formula	symmetry	system	theory	remark	formation energy from the elements [eV/atom]	experimental value
BiSbI₆	-	isolated sheet	DFT-PBE	-	-0.58	-
Fe3CoNi4B4	Amm2	-	PET-OMat-S (machine-learned potential)	-	-0.26	-
YTi₃O₆	R3	-	SevenNet-l3i5 (machine-learned potential)	-	-3.00	-
In₂Ga₃AlAs₆	Cm	-	r2SCAN+D4	doubtful: it includes the strain energy of another functional's geometry	-0.42	-
HfSiO₄ (hafnium silicate)	Fmmm	-	DFT-r2SCAN	doubtful: it includes the strain energy of another functional's geometry	-3.24	HfSiO4 (I41/amd): formation enthalpy = -2050 kJ/mol (powder, 298 K, drop solution calorimetry)
Mg₂CdSe₂S	Cmc2₁	-	DFT (LDA)	-	-1.09	-
VMo3Te4S4	Pm	-	r2SCAN+D3(BJ)	-	-0.62	-
TaNbBi₂	Pc	-	DFT-PBEsol	-	0.46	-
CoNi	R3̄m	-	SevenNet-0 (machine-learned potential)	-	-0.01	-
Al₅P₂As₃	I4̄m2	-	DFT-r2SCAN	-	-0.67	-
Sc₂AlGaSiO₈	Cm	-	SevenNet-0 (machine-learned potential)	-	-2.79	-
TiSnS₂Se₂	Pm	-	PBE+D3(BJ)	-	-0.79	-